First-principles data

Crystal	Symmetry	System	Method	Remark	Result	measured
MgNiO2	R-3m	+1.2% biaxial strain in the (0001) plane	PBEsol	-	magnetic moment 0.00 μB/atom	-
layered Li2MnO3	C2/m	+1.5% uniaxial strain along [100], other dimensions held	RPBE	not the ground state	largest spin moment on one atom 2.669 μB	Li2MnO3 (C2/m): ordered moment 2.29 μB (for Mn, roughly, at 10 K, by neutron diffraction, on a single crystal)
Ga2HgSn	Cm	-	r2SCAN	-	density of states at the Fermi level 0.408 states/eV per atom	-
PbZn2I6	R3m	-	PBE+D3(BJ)	-	volume 34.3 Å³/atom	-
KCdSb	P4/nmm	-	PBEsol	doubtful	lowest optical phonon at the zone centre (negative if imaginary) 35.78 cm⁻¹	-
Li4ZrTiSi2O10	P4mm	+1.2% biaxial strain in the (001) plane	LAK	-	volume 10.7 Å³/atom	-
CrTaS4	P-6m2	-	LDA	-	density of states within about 0.2 eV of the Fermi level 0.426 states/eV per atom	-
Ag3Bi2SbSe6	P-3m1	-	r2SCAN	-	computed band gap 0.23 eV	-
Mg3Ti2O7	Cmc2_1	-	PBEsol	-	hole mass (harmonic mean over directions) 0.996 m_e	-
AgAl	R-3m	-	PBEsol	-	volume 16.2 Å³/atom	-
CoCuSb6	Pmn21	-	PBE+D3(BJ)	-	density of states within about 0.4 eV of the Fermi level 0.504 states/eV per atom	-
Al2PAs	P3m1	-	PBE+D3(BJ)	-	computed smallest direct gap 1.955 eV	-